DFT results

[DFT-r2SCAN] BaAcAgO3 (Imm2): V/N = 18.1 A^3/atom
[DFT-r2SCAN] IrPt2B3 (P-3m1): V/N = 11.3 A^3/atom
[r2SCAN+rVV10] In2Te2Se (Cc, no. 9): V/N = 34.0 A^3/atom
[DFT-r2SCAN] ZrB6 (Pm-3m, no. 221): V/N = 9.4 A^3/atom
[HSE06+D3] CaLiN (Pnma, no. 62): V/N = 13.3 A^3/atom
[r2SCAN+U] TiNb3O6 (R-3): V/N = 13.1 A^3/atom
[DFT-r2SCAN] SbOCl (P21/c): V/N = 23.0 A^3/atom [lab value: volume 22.66 Å³/atom (diffraction)]
[rev-vdW-DF2] 2H-WSe2: V/N = 20.6 A^3/atom [lab value: volume 20.26 Å³/atom (diffraction)]